Computed values

Crystal & Space group & Theory & Volume [Å³/atom] & experimental value \\
\hline
barium orthotitanate & No. 42 & PBEsol & 15 & Ba2TiO4 (P21/c): volume 17.61 Å³/atom (diffraction) \\
PtAg4H & No. 166 & r²SCAN+D4 & 15 & - \\
LaLu(BO3)2 & No. 11 & r2SCAN & 12 & - \\
YTiNbO6 & No. 14 & r2SCAN & 12 & - \\